β-Y2Si2O7 (C2/m, no. 12); DFT-PBE; V/N: 13.3 Å³ per atom; vs expt.: volume 12.91 Å³/atom (100 K, diffraction)
BaNCSCl (P21/m, no. 11); DFT (LDA); V/N: 21.4 Å³ per atom; vs expt.: volume 23.32 Å³/atom (diffraction)
PbGeSi10 (P1, no. 1); DFT-PBEsol; V/N: 21.5 Å³ per atom
Nb2ZrSnO8 (I-42m, no. 121); DFT-PBEsol; V/N: 10.8 Å³ per atom
ordered Hf0.5Ti0.5MoSi2 (C2/m, no. 12); DFT (r2SCAN); V/N: 15.3 Å³ per atom
Ta2N (P-31m, no. 162); DFT-PBEsol; V/N: 13.1 Å³ per atom
Al3InGa2Sb6 (P1, no. 1); DFT (r2SCAN); V/N: 30.2 Å³ per atom
Al3As2Sb (P3m1, no. 156); PET-OMat-S (machine-learned potential); V/N: 25.7 Å³ per atom
NaH (Fm-3m); PET-MAD-S 1.6+D3(BJ) (machine-learned potential); V/N: 13.1 Å³ per atom; vs expt.: volume 14.53 Å³/atom (diffraction)
hexagonal-diamond Ge (P63/mmc); revPBE; V/N: 24.4 Å³ per atom; vs expt.: Ge (Fd-3m): volume 22.63 Å³/atom (298 K, diffraction)
CdTiCl6 (C2, no. 5); PBE+D3(BJ); V/N: 25.5 Å³ per atom
ordered BiNbTe0.5Se3.5 (Pm, no. 6); PBE+D3(BJ); V/N: 26.2 Å³ per atom
Sc2InGaN4 (I4/mmm); MACE-MPA-0 (machine-learned potential); V/N: 11.5 Å³ per atom
GeBi2Te4 (R-3m, no. 166); DFT (LDA); V/N: 31.1 Å³ per atom; vs expt.: volume 29.61 Å³/atom (diffraction)
ScInGa2O6 (R3, no. 146); MACE-MPA-0 (machine-learned potential); V/N: 11.3 Å³ per atom
ordered Al0.75In0.25Sb (P-43m, no. 215); MS2; V/N: 30.6 Å³ per atom